Calculations on a neutral vacant Zn site in ZnBeS2 [Pna21] (Zn-rich) with DFT (r2SCAN) yield a formation energy of 4.77 eV.

With DFT (PBEsol), we obtain for YHf2Ta6N10 [Pm] a magnetic moment of 0.00 μB/atom.

With hybrid DFT (HSE06), we obtain for Mg7Ni4V4O17 [P1] a magnetic moment of 0.12 μB/atom.

Calculations on CuBe2AlO4 [P-3m1] with DD-r²SCANH with spin-orbit coupling yield an excess of the least direct gap over the band gap by DD-r2SCANH of 0.08 eV.

Calculations on Pa3Si5Se2 [I4/mmm] with DFT (r2SCAN) yield a calculated band gap of 0.00 eV.

With DFT (r2SCAN), we obtain for Ti5Pt2B8 [Immm] a density of 7.98 g/cm³, an energy above competing phases of 46 meV/atom, a cohesive energy of 6.66 eV/atom and a states at Fermi level of 0.23 per eV per atom.

Calculations on cubic CsK2Sb with r²SCAN+rVV10 yield a formation energy of -0.59 eV/atom.

With r²SCAN+rVV10, we obtain for Tl7RuP8O16F16 [C2/m] (remark: the magnetic order is undecided) a largest atomic moment of 2.34 μB, a magnetisation of 0.05 T and a lead of parallel spins over the best other order of 0.0 meV per magnetic atom.

With r²SCAN+rVV10, we obtain for the (1 0 0) face of Ru4Zn2SnGe [P4/mmm] a surface energy of 2.01 J/m2.

With DFT (r2SCAN), we obtain for Sm3Al3V2O12 [Ia-3d] (remark: 4f moments left out; the magnetic order is undecided) a largest atomic moment of 1.55 μB, a magnetisation of 0.20 T and a lead of parallel spins over the best other order of 1 meV per magnetic atom.

Calculations on Mg4MnTaN6 [Cm] with DFT (r2SCAN) yield a density of 4.63 g/cm³, an energy above competing phases of 101 meV/atom and a cohesive energy of 4.87 eV/atom.

With G0W0 with the Bethe-Salpeter equation (from r²SCAN), we obtain for Ca9CdO10 [Cmmm] a calculated optical gap by G0W0 and the Bethe-Salpeter equation of 3.97 eV and a calculated binding energy of the exciton that the optical gap counts of 0.35 eV.

Calculations on CmB6 [Pm-3m] with DFT (r2SCAN) yield a density of 7.47 g/cm³, an energy above competing phases of -37 meV/atom, a cohesive energy of 6.32 eV/atom and a states at Fermi level of 0.16 per eV per atom.

With DFT (r2SCAN), we obtain for Ru15RhSi16H [I4mm] (no spin) a calculated band gap of 0.00 eV.

Calculations on Zr3Te2 [I4/mmm] with r²SCAN+rVV10 yield a volume of 25.6 Å³/atom.

Calculations on alpha-LiAlO2 [R-3m] with GW (G0W0@r²SCAN) yield a calculated band gap of 10.10 eV.

Calculations on an interstitial He atom in AgTaO3 [Pnma] with DFT (r2SCAN) (remark: in a cell of 20 atoms) yield a binding energy of one added He atom of -1.43 eV and a volume that one added He atom takes up of 5.3 Å³.

Calculations on Pt2InGa [P21/m] with DFT (r2SCAN) yield a volume of 18.3 Å³/atom.

With r²SCAN+rVV10, we obtain for Na6TaSbS8 [P-4] a volume of 22.5 Å³/atom.

Calculations on Ti2HgH [P4/nmm] with DFT (r2SCAN) yield a bulk modulus of 113 GPa.

With DFT (r2SCAN), we obtain for TaO2F [P-6m2] a density of 5.91 g/cm³ and a cohesive energy of 6.86 eV/atom.

Calculations on CsGaS3 [P21/c] with hybrid DFT (HSE06) yield a calculated least direct gap of 3.66 eV and a calculated band gap with spin-orbit coupling of 3.63 eV. Measurements on CsGaS3 (P21/c) find a band gap of 2.78 eV (powder, optical absorption edge) and an optical gap of 2.78 eV (at an unstated temperature, by diffuse reflectance spectroscopy, on a powder).

With hybrid DFT (HSE06), we obtain for Hf8Ge3Si5O32 [P-4] a calculated band gap of 6.49 eV.

Calculations on Na2Li2MgB4 [P-3m1] with r²SCAN+rVV10 yield a bulk modulus of 42 GPa.